DFT results

* B2 CoFe [Pm-3m], at 10 GPa: DFT (PBE) volume 11.0 Å3/atom; vs experiment: CoFe (Pm-3m) at ambient pressure: volume 11.66 Å³/atom (diffraction)
* Hg3CdS2Se2 [P3m1, #156]: DFT (PBEsol) volume 27.1 Å3/atom
* filled skutterudite Ru4EuP12: DFT-LDA volume 14.9 Å3/atom
* BaLaGaO4 [I4mm], -3% uniaxial strain along [001]: DFT (PBE) volume 14.5 Å3/atom; vs experiment: unstrained BaLaGaO4 (P212121): volume 15.42 Å³/atom (diffraction)
* InGa2As3 [P3m1]: PET-OMAD-S (machine-learned potential) volume 24.6 Å3/atom
* Zn2SeTe [R3m, #160], +2% [0001] uniaxial strain: CHGNet 0.3.0 (machine-learned potential) volume 26.7 Å3/atom
* AuCoVY [Amm2, #38], under 10 GPa: SevenNet-0 (machine-learned potential) (remark: doubtful: it relaxed to a cell whose proportions differ from the given one's by over 8%) volume 16.9 Å3/atom
* AlTi2S4 [Fd-3m, #227], under 9 GPa: DFT (PBEsol) volume 16.6 Å3/atom
* Sn6V6Y [P6/mmm, #191]: DFT (PBE) volume 18.7 Å3/atom
* CdZnSeTe [Pmm2, #25], -2% [010] uniaxial strain: PET-OMat-S (machine-learned potential) volume 29.4 Å3/atom
* rock-salt indium nitride [Fm-3m, #225], under 10 GPa: DFT (PBEsol) volume 12.0 Å3/atom; vs experiment: InN (P63mc) at ambient pressure: volume 15.39 Å³/atom (diffraction)
* Pb2SiSe4 [P21/c, #14]: MACE-MPA-0 (machine-learned potential) volume 30.9 Å3/atom; vs experiment: volume 27.97 Å³/atom (diffraction)